compound	space group	method	result	experiment
LuMnO3	Pnma	DFT (PBE)	computed minimum vertical gap between the valence and conduction bands 0.76 eV	LuMnO3 (P63cm): smallest direct gap 1.5 eV (film, direct Tauc plot)
Mn₂Cu₃O₄F₂	P1̄	r²SCAN+rVV10	computed minimum vertical gap between the valence and conduction bands 0.24 eV	-
Mo₂SrBaO₈	I4̄	hybrid DFT (HSE06)	computed minimum vertical gap between the valence and conduction bands 5.54 eV; mass density 4.77 g/cm^3; energy relative to the most stable decomposition products 9 meV atom⁻¹	Mo2SrBaO8 (alloy, I41/a): band gap 4.71 eV (nanostructure, UV-visible absorption)
MnCoCs₂S₄	C2/c	DFT (r2SCAN)	computed minimum vertical gap between the valence and conduction bands 0.50 eV	-